First-principles data

Q: What does DFT-PBEsol give for a (110) slab of CaHF [F-43m] (thickness t = 7.7 Å) (remark: doubtful: it includes the strain energy of another functional's geometry)?
A: The surface energy is 0.59 J/m².

Task: estimate the DFT-PBEsol result for Sr2SnS4 [Ama2].
Answer: lattice constant a 9.946 Å, lattice constant b 10.25 Å and lattice constant c 7.209 Å
In the lab, it shows a = 9.977, b = 10.311, c = 7.243 Å (diffraction, on the paper's own axes).

Task: estimate the DFT (LDA) result for a (10-10) slab of NiAs-type CrSb (thickness t = 6.7 Å).
Answer: net magnetic moment 1.31 μB per atom

Task: estimate the DFT-PBE result for a (110) slab of Ti2CN [P4/mmm] (thickness t = 6.4 Å).
Answer: surface energy 1.38 J/m²